DD-r²SCANH gives Cd<sub>3</sub>HgS<sub>4</sub> (cadmium mercury sulfide) (space group R3m) a calculated electronic band gap of 1.76 eV.
HSE gives Ag<sub>2</sub>MgSiS<sub>3</sub>Se (space group Cm) a mass density of 4.057 g/cc, a ⟨d<sub>NN</sub>⟩ of 2.302 angstrom, a unit cell dimension a of 7.910 angstrom, a b lattice parameter of 7.792 angstrom, a unit-cell parameter c of 7.076 angstrom and an angle between the a and c axes of the conventional cell of 123.7 °.
BEEF-vdW gives Mg4Au2In (space group R-3m) a mean atomic volume of 21.5 Å³ per atom.
As measured, unstrained Al4CO4 (Cmc21) has a volume of 12.46 Å³/atom (diffraction). GGA-PBEsol gives Al<sub>4</sub>CO<sub>4</sub> (space group Cmc2<sub>1</sub>) (under uniaxial strain of -2% in the [010] direction) a mean atomic volume of 12.4 Å³ per atom.
GGA-PBEsol gives Y<sub>2</sub>AlC (yttrium aluminum carbide) (space group R-3m) (remark: without LO-TO splitting) a highest Γ-point phonon frequency of 436 cm⁻¹.
MACE-MPA-0 (machine-learned potential) predicts that the Ti-Rh-Ag compound Ti<sub>4</sub>RhAg (space group P4/mmm) has an isotropic shear modulus μ (Hill approximation) of 56.75 GPa, a Young's modulus (Voigt–Reuss–Hill average) of 150.2 GPa, an elastic modulus C<sub>11</sub> of 230.5 GPa, an elastic modulus C<sub>12</sub> of 95.18 GPa, an elastic modulus C<sub>13</sub> of 120.2 GPa and an elastic modulus C<sub>33</sub> of 156.3 GPa.
HSE gives Ba<sub>3</sub>PtO<sub>4</sub> (barium platinum oxide) (space group I4/mmm) (remark: doubtful) a hole effective mass m<sub>h</sub>* harmonically averaged over directions of 2.582 m_0.
r²SCAN gives MgZn<sub>2</sub>S<sub>2</sub>Se (space group Imm2) a hole effective mass m<sub>h</sub>* harmonically averaged over directions of 0.510 m_0.
DFT-LDA gives Mg<sub>2</sub>Sc<sub>6</sub>C (magnesium scandium carbide) (space group Fm-3m) (same cell size and shape as Mg<sub>2</sub>Sc<sub>6</sub>O) (remark: doubtful: the average over energy may be far from the value at the Fermi level itself, and can even change the other way) an average DOS within approximately ±0.2 eV of the Fermi level of 1.390 states/eV per atom.
MACE-MPA-0+D3(BJ) (machine-learned potential) predicts that Y<sub>2</sub>ScInN<sub>4</sub> (yttrium scandium indium nitride) (space group Pmmm) has a mean atomic volume of 13.3 Å³ per atom.
r²SCAN+D3(BJ) predicts that H<sub>4</sub>SnNCl<sub>3</sub> (space group R3) (remark: without LO-TO splitting) has a highest Γ-point phonon frequency of 3433 cm⁻¹.
Measurements on unstrained KBe2BO3F2 (R32) find a volume of 11.78 Å³/atom (diffraction). rMS-RPBEl gives KBe<sub>2</sub>BO<sub>3</sub>F<sub>2</sub> (space group R32) (under biaxial strain of -2.25% in the (10-10) plane) a mean atomic volume of 12.6 Å³ per atom.
rigid-ion Morse (force field) gives ZrGeO4 (space group I41/a) (+0.8% biaxial strain in the (100) plane) a minimum optical phonon frequency ω<sub>min</sub> at the Γ point (imaginary modes negative) of 160.7 cm⁻¹.
HSE predicts that Al<sub>4</sub>NP<sub>2</sub>As (space group Pm) has an electron effective mass of 0.19 m_0.
r²SCAN+D3(BJ) predicts that KMg<sub>4</sub>As<sub>3</sub> (potassium magnesium arsenide) (space group R-3m) (remark: doubtful) has an electron effective mass of 0.34 m_0.
HISS predicts that MgCd<sub>3</sub>Sn<sub>2</sub>O<sub>8</sub> (magnesium cadmium tin oxide) (space group R-3m) has a calculated minimum direct energy gap of 3.052 eV.
rVV10 predicts that Sb<sub>3</sub>AsO<sub>4</sub>F<sub>4</sub> (space group P1) has a calculated electronic band gap of 3.27 eV.
M11-L gives the Cu-Ag compound Cu<sub>5</sub>Ag<sub>3</sub> (space group Amm2) an average DOS within approximately ±0.2 eV of the Fermi level of 0.259 states/eV per atom.
GGA-PBEsol gives Cd<sub>5</sub>ZnSeS<sub>3</sub>Te<sub>2</sub> (space group Cm) a mean atomic volume of 27.2 Å³ per atom.
PET-OMAD-S (machine-learned potential) gives the Sc-Ru-Pt compound Sc<sub>2</sub>RuPt (space group P4/mmm) (under biaxial strain of +2% in the (100) plane) a mean atomic volume of 16.8 Å³ per atom.
DFT-LDA gives Ag<sub>2</sub>CdGeS<sub>4</sub> (space group I-42m) (same cell size and shape as Ag<sub>2</sub>CdSnS<sub>4</sub>) (remark: without LO-TO splitting) a highest Γ-point phonon frequency of 335 cm⁻¹.
PET-OMAD-S (machine-learned potential) predicts that the Nb-V-Al compound NbV<sub>2</sub>Al<sub>3</sub> (space group C2/m) has a minimum optical phonon frequency ω<sub>min</sub> at the Γ point (imaginary modes negative) of 171.6 cm⁻¹.
PET-OMat-S (machine-learned potential) predicts that VCuSe2 (space group P63mc) has an elastic modulus C<sub>44</sub> of 42.15 GPa, a Hill-averaged Poisson ratio of 0.307, a longitudinal sound speed in the polycrystalline material of 4.943 km/s, a speed of sound (shear waves, polycrystal) of 2.610 km/s and a Debye temperature (elastic) of 333.4 K.
PET-OMat-S (machine-learned potential) gives PdInSn (space group Ima2) a mean atomic volume of 21.4 Å³ per atom.
r²SCAN predicts that arsenopyrite-type FeAsTe (under uniaxial strain of -1% in the [010] direction) has a calculated electronic band gap of 0.92 eV.
GGA-PBEsol predicts that W<sub>2</sub>MoC<sub>2</sub>Si (space group Cm) (remark: without LO-TO splitting) has a highest Γ-point phonon frequency of 653 cm⁻¹.
HSEsol predicts that Sn<sub>3</sub>GeSi<sub>6</sub> (space group R3m) has a calculated minimum direct energy gap of 0.489 eV and a hole effective mass m<sub>h</sub>* harmonically averaged over directions of 0.166 m_0.
DFT-LDA gives W<sub>3</sub>TiCN<sub>3</sub> (space group P4mm) (same cell size and shape as Hf<sub>3</sub>TiCN<sub>3</sub>) an average DOS within approximately ±0.2 eV of the Fermi level of 0.522 states/eV per atom.
HSE predicts that LiNi2AsP (space group Cmcm) has an average DOS within approximately ±0.4 eV of the Fermi level of 0.371 states/eV per atom.
HSE06+BSE predicts that HfSnO<sub>4</sub> (hafnium tin oxide) (space group P-42<sub>1</sub>m) (SL with (m, n) = (2, 2)) has an index of refraction at 589 nm (excitons included) of 2.051.
HSE gives the Ti-Ta-Ga-Al compound TiTaGaAl (space group Pmmm) a mean atomic volume of 16.0 Å³ per atom.
r²SCAN predicts that SnPbCl4 (space group P-1) has a maximum distance from Cl to its first-shell neighbors of 3.408 angstrom.